First-principles data

Q: What does DFT-PBEsol give for the (0 0 1) facet of Ir1 Na4 O4 (No. 87) (4.7 Å slab)?
A: The vacuum work function is 3.11 eV.

Task: estimate the DFT-PBE result for the (1 0 0) facet of Au3 In1 (No. 59) (4.7 Å slab).
Answer: vacuum work function 4.61 eV

Q: What does vdW-DF-cx give for the (11$\bar{2}$0) facet of α-MoB$_{2}$ (6.0 Å slab)?
A: The vacuum work function is 5.44 eV.

Q: What does DFT-PBE give for the (110) surface of FePt2Ni (Pmmm) (8.6 Å film)?
A: The vacuum work function is 5.18 eV.

Task: estimate the DFT-PBE result for the (11$\bar{2}$0) facet of Hf1 O4 Ta1 (No. 166) (5.3 Å slab).
Answer: vacuum work function 3.09 eV

Task: estimate the DFT (LDA) result for the (11$\bar{2}$0) facet of C1 Ge2 Si1 (No. 156) (3.5 Å slab).
Answer: vacuum work function 4.44 eV

Q: What does DFT-PBE give for the (1 1 0) facet of Al1 Si1 Y1 (No. 63) (11.2 Å slab)?
A: The vacuum work function is 4.00 eV.

Task: estimate the r²SCAN+D3(BJ)-ATM result for a sheet of Hf2 S3 Te3 (No. 6) (3 ML) (remark: doubtful).
Answer: vacuum work function 4.83 eV

Task: estimate the DFT-r2SCAN result for the (1 1 0) facet of Pt1 W1 (No. 123) (11.6 Å slab).
Answer: vacuum work function 4.68 eV

Q: What does DFT-r2SCAN give for the (100) surface of CrPAs (C2/m) (3.6 Å film)?
A: The vacuum work function is 4.59 eV.

Task: estimate the DFT-PBEsol result for the (11-20) surface of PdTeSe (P3m1) (7.8 Å film).
Answer: vacuum work function 4.75 eV

Q: What does RPBE give for a sheet of CdI2-type FeBr$_{2}$ (No. 164) (4 ML)?
A: The vacuum work function is 5.00 eV.

Task: estimate the DFT (LDA) result for a (0001) film of Cu (about 10 Å thick, with gold in place of the outermost copper).
Answer: vacuum work function 5.30 eV

Task: estimate the DFT-PBEsol result for the (0 0 1) facet of rock-salt NbC (No. 225) (11.1 Å slab).
Answer: vacuum work function 3.78 eV
When NbC (Fm-3m) is measured, the work function is 3.8 eV.

Task: estimate the PBE+rVV10L result for a sheet of Hf1 S1 Te1 (No. 156) (4 ML) (remark: doubtful).
Answer: vacuum work function 4.68 eV

Task: estimate the DFT (LDA) result for the (1 0 0) facet of As2 Co2 Th1 (No. 129) (8.3 Å slab) (remark: doubtful).
Answer: vacuum work function 4.25 eV

Task: estimate the DFT-PBEsol result for the (110) surface of TiCo (Pm-3m) (10.4 Å film).
Answer: vacuum work function 4.17 eV

Q: What does DFT (LDA) give for the (1 1 0) facet of B2 FeAl (4.1 Å slab)?
A: The vacuum work function is 4.48 eV.

Q: What does DFT-PBE give for the (0 0 1) facet of orthorhombic NiGe (11.5 Å slab)?
A: The vacuum work function is 4.36 eV.

Q: What does DFT-PBEsol give for the (1 0 0) facet of C54-TiSi$_{2}$ (7.1 Å slab)?
A: The vacuum work function is 3.98 eV.
Experimentally, TiSi2 (Fddd) has a work function of 3.95 eV.

Task: estimate the DFT-PBEsol result for the (1 0 0) facet of eta2-AlCu (15.7 Å slab).
Answer: vacuum work function 4.05 eV

Task: estimate the DFT-PBE result for the (10$\bar{1}$0) facet of C8 Rb1 (No. 191) (12.8 Å slab).
Answer: vacuum work function 2.55 eV

Task: estimate the WC result for the (11$\bar{2}$0) facet of alpha-NiS (No. 194) (8.5 Å slab).
Answer: vacuum work function 5.09 eV

Q: What does PW91 give for the (110) surface of WMoSi4 (P4/mmm) (9.0 Å film)?
A: The vacuum work function is 4.29 eV.

Q: What does HSEsol give for the (0 1 0) facet of In1 Se1 (No. 58) (16.7 Å slab) (remark: doubtful: the k-mesh, or the interpolation on it, may be too coarse)?
A: The vacuum work function is 4.69 eV.
As measured, In1 Se1 (R3m) has a work function of 4.5 eV ((001) face, XPS secondary-electron cutoff).

Task: estimate the DFT-r2SCAN result for the (010) surface of Ta2WMo3 (Amm2) (9.2 Å film).
Answer: vacuum work function 4.68 eV

Task: estimate the DFT (LDA) result for a (11-20) film of CaMg2Bi2 (about 10 Å thick, with N for the outermost Bi).
Answer: vacuum work function 2.99 eV

Q: What does DFT-PBE give for the (0 1 0) facet of Nb1 P4 Ta1 (No. 8) (8.2 Å slab)?
A: The vacuum work function is 4.47 eV.

Q: What does DFT-PBEsol give for the (010) surface of TaW (Cmm2) (9.2 Å film)?
A: The vacuum work function is 4.89 eV.

Task: estimate the DFT-PBE result for the (1 0 0) facet of C5 Si1 Ta6 (No. 12) (9.7 Å slab).
Answer: vacuum work function 3.91 eV

Q: What does DFT-PBE give for the (110) surface of TaC (F-43m) (8.5 Å film)?
A: The vacuum work function is 3.92 eV.
When TaC (Fm-3m) is measured, the work function is 3.93 eV (298 K).

Q: What does DFT-PBEsol give for a (010) film of Ge1 Pt1 (about 7 Å thick, with palladium in place of the outermost platinum)?
A: The vacuum work function is 4.66 eV.